LaAgOSe in P4/nmm, no. 129
functional: DFT (PBEsol)
remark: without LO-TO splitting
highest zone-center phonon: 428 cm-1

Ta3Nb2Au in P4/mmm
functional: DFT (PBEsol)
formation energy: 0.0 eV/atom

BeCa₂O₃ in Imm2, no. 44
functional: r2SCAN+D3(BJ)-ATM
lowest optical phonon at the zone centre (negative if imaginary): -186.3 cm⁻¹
mean electronic relative permittivity: 3.686
long-wavelength refractive index (mean over directions): 1.920

TiAg in Pmma, no. 51
functional: hybrid DFT (HSE06)
density of states within about 0.2 eV of the Fermi level: 0.570 states/eV per atom
spin polarisation near the Fermi level: -5.43 %
largest spin moment on one atom: 1.304 μB

half-Heusler TiCoSb, +1.5% (001) biaxial strain
functional: DFT (r2SCAN)
calculated band gap: 1.1 eV

Ba3Ca2SnS6 in C2, on the lattice of Ba3Pb2SnS6
functional: DFT (PBEsol)
lowest optical phonon at the zone centre (negative if imaginary): 50.05 cm⁻¹
mean electronic relative permittivity: 5.859
long-wavelength refractive index (mean over directions): 2.421

Ta₅Ru₃ in Cmmm, no. 65
functional: DFT (r2SCAN)
volume: 16 Å³/atom

MoN in P6₃/mmc, no. 194, -2.4% (112̄0) biaxial strain
functional: MS-PBEl
volume: 10 Å³/atom
experiment: unstrained MoN (P63mc): volume = 10.01 Å³/atom (diffraction)